{"compound": "Ta2NbN3", "space_group": "P-6m2", "system": "ε_[1-100] = +0.8%, uniaxial", "method": "PBE", "average volume per atom [Å³/atom]": 11.0}
{"compound": "Al3GaP2As2", "space_group": "Fmm2", "method": "PET-OMAD-S (machine-learned potential)", "average volume per atom [Å³/atom]": 21.6}
{"compound": "cubic perovskite YAlO3", "method": "r2SCAN", "remark": "without LO-TO splitting", "highest optical phonon frequency at Γ [cm⁻¹]": 790}
{"compound": "TaWReAsP2", "space_group": "Cm", "method": "WC", "average DOS within approximately ±0.4 eV of the Fermi level [states/eV per atom]": 0.494}
{"compound": "TbFe6Ga6", "space_group": "Immm", "method": "PBE", "unit-cell parameter a [angstrom]": 5.030, "unit cell dimension b [angstrom]": 8.518, "cell length c [angstrom]": 8.661}
{"compound": "SnGeO4", "space_group": "Cmmm", "system": "+4.5% uniaxial strain along [100]", "method": "PBEsol", "frequency of the lowest Γ-point optical mode (negative values denote imaginary frequencies) [cm⁻¹]": 134.0}
{"compound": "Sc2PBr3", "space_group": "P4/mmm", "method": "PBE", "C33 [GPa]": 156.7, "C44 [GPa]": 17.16, "Poisson's ratio from the Hill-averaged bulk and shear moduli": 0.255, "polycrystalline longitudinal elastic wave velocity v_l [km/s]": 4.983, "polycrystalline transverse sound velocity [km/s]": 2.859, "θ_D from the mean sound velocity [K]": 320.4}
{"compound": "HfNb5Ti4Si6", "space_group": "Amm2", "method": "SevenNet-l3i5 (machine-learned potential)", "remark": "without LO-TO splitting", "highest optical phonon frequency at Γ [cm⁻¹]": 390}
{"compound": "BaCaHf2O6", "space_group": "Pm", "method": "MACE-MPA-0 (machine-learned potential)", "remark": "doubtful", "frequency of the lowest Γ-point optical mode (negative values denote imaginary frequencies) [cm⁻¹]": 67.60}
{"compound": "PtCu2", "space_group": "P-3m1", "method": "PBE", "average DOS within approximately ±0.2 eV of the Fermi level [states/eV per atom]": 0.373, "average Fermi velocity [10⁵ m/s]": 7.952}
{"compound": "Sr2HfZrO6", "space_group": "Fm-3m", "method": "optB88-vdW", "remark": "doubtful: it includes the strain energy of another functional's geometry", "E − E(Pmna) [meV per atom]": 39.27}
{"compound": "SnSi13", "space_group": "R3", "system": "using the GeSi13 cell parameters", "method": "GFN1-xTB (tight binding)", "C33 [GPa]": 167.5, "C44 [GPa]": 39.93, "Poisson's ratio from the Hill-averaged bulk and shear moduli": 0.294, "polycrystalline longitudinal elastic wave velocity v_l [km/s]": 7.672, "polycrystalline transverse sound velocity [km/s]": 4.144, "θ_D from the mean sound velocity [K]": 490.3}
{"compound": "Hf2Ag", "space_group": "I4/mmm", "system": "(001)-plane biaxial strain: +3%", "method": "r2SCAN", "remark": "doubtful: differences from other cells or methods may come from unequal k-meshes, smearings or other settings; without LO-TO splitting", "highest optical phonon frequency at Γ [cm⁻¹]": 159}
{"compound": "MgMnPCl", "space_group": "R3m", "method": "PBE", "remark": "not the ground state", "average DOS within approximately ±0.2 eV of the Fermi level [states/eV per atom]": 0.610, "average Fermi velocity [10⁵ m/s]": 2.058, "spin polarisation in the vicinity of the Fermi level [%]": -63.58, "maximum local spin moment [Bohr magnetons]": 3.750}
{"compound": "hcp Zn", "space_group": "P6_3/mmc", "system": "pressure: 5 GPa", "method": "r2SCAN", "remark": "doubtful", "average Fermi velocity [10⁵ m/s]": 15.17}
{"compound": "ordered ZnS0.5Te0.5", "space_group": "P-4m2", "system": "(001) biaxial strain, ε_∥ = -3%, ε_⊥ = 0", "method": "PBE", "remark": "doubtful", "static relative permittivity": 10.5}
{"compound": "SiGe", "space_group": "Cm", "method": "GFN1-xTB (tight binding)", "electron effective mass m* [m₀]": 0.33}
{"compound": "ordered Ta0.5Nb0.5N", "space_group": "Cm", "method": "LAK", "remark": "doubtful: it includes the strain energy of another functional's geometry", "ΔH_f [eV/atom]": -1.20}
{"compound": "La3Co8B2Si4", "space_group": "Fmmm", "method": "PBE", "average volume per atom [Å³/atom]": 14.1}
{"compound": "Zr2TiSSe5", "space_group": "Cm", "method": "PBE+D3(BJ)", "average volume per atom [Å³/atom]": 22.7}
{"compound": "BAl2P2As", "space_group": "Imm2", "method": "PBEsol", "average volume per atom [Å³/atom]": 18.0}
{"compound": "RuIr", "space_group": "P4/mmm", "method": "r2SCAN", "average volume per atom [Å³/atom]": 13.9}
{"compound": "GaAlO3", "space_group": "R3c", "system": "(0001) biaxial strain, ε_∥ = +1.5%, ε_⊥ = 0", "method": "r2SCAN", "calculated band gap [eV]": 4.34, "expt.": "GaAlO3 (alloy, R-3c): band gap 6.45 eV (film, XPS energy-loss onset)"}
{"compound": "In2AlP3", "space_group": "P-3m1", "system": "P-3m1 ordering, 33% unlike pairs", "method": "PBE", "unit-cell parameter a [angstrom]": 3.808, "cell length c [angstrom]": 9.343, "density ρ [g cm⁻³]": 4.947, "avg. NN distance r_NN [angstrom]": 2.656}